Crystal	Symmetry	System	Theory	Remark	Result	experiment
tetragonal calcium titanate	I4/mcm, #140	-	SCAN0	-	calculated band gap 4.90 eV	CaTiO3 (perovskite): band gap 3.5 eV (approximate value)
tetragonal NbSbO$_{5}$	P4/nmm, #129	using the NbVO$_{5}$ cell parameters	r2SCAN	doubtful: two programs disagree under PBEsol	calculated band gap 2.96 eV	-
Hf3Si	Pmmn	-	HSE06	-	calculated band gap 0.00 eV	-
orthorhombic tungsten phosphide	-	+1.5% uniaxial strain parallel to [010]	PBEsol	-	volume 14.4 Å³ per atom	unstrained WP (Pnma): volume 14.39 Å³/atom (diffraction)
tetragonal YLu$_{2}$Au$_{3}$	P4/mmm, #123	-	mBEEF	doubtful: it includes the strain energy of another functional's geometry	formation energy -1.03 eV per atom	-
cubic Fe$_{2}$CrMn	Fm$\bar{3}$m, #225	-	RPA@PBEsol	doubtful: it includes the strain energy of another functional's geometry	formation energy 0.12 eV per atom	-
rhombohedral Sc$_{2}$InP	R$\bar{3}$m, #166	-	MACE-MPA-0 (machine-learned potential)	-	bulk modulus 68 GPa	-
Sn3PtS3Se5	P3m1	-	LDA	doubtful: it includes the strain energy of another functional's geometry	formation energy -0.39 eV per atom	-
NbSe$_{2}$Cl$_{2}$	-	2D sheet	PBEsol	-	ionization potential 5.21 eV	-
TiNiSi-type MnCoGe	-	applied [100]–[001] shear of +1.12%	PBEsol	-	calculated band gap 0.00 eV	-
tetragonal ScNi$_{2}$Si$_{3}$	I4/mmm, #139	+3% strain along [100], no Poisson relaxation	r2SCAN	-	density of states within about 0.4 eV of the Fermi level 0.468 states/eV per atom; energy relative to the unstrained cell 9.139 meV/atom; uniaxial stress, positive in tension 6.996 GPa	-
tetragonal Ti$_{5}$Se$_{4}$	I4/m, #87	-	HSE06	-	volume 17.8 Å³ per atom	-
tetragonal Ag$_{5}$Li$_{3}$	P4/mmm, #123	+0.5% (110) biaxial strain	r2SCAN	-	volume 17.6 Å³ per atom	-
TiCo	Pnma	-	r2SCAN	-	bulk modulus 172 GPa	TiCo (Pm-3m): bulk modulus 154 GPa
cubic Co$_{7}$Sn	Fm$\bar{3}$m, #225	+2.4% uniaxial strain parallel to [110]	LAK	doubtful	energy relative to the unstrained cell 0.991 meV/atom; uniaxial stress, positive in tension 0.474 GPa	-
monoclinic C$_{5}$FeS$_{5}$	C2/c, #15	-	r²SCAN+rVV10	-	volume 22.5 Å³ per atom	-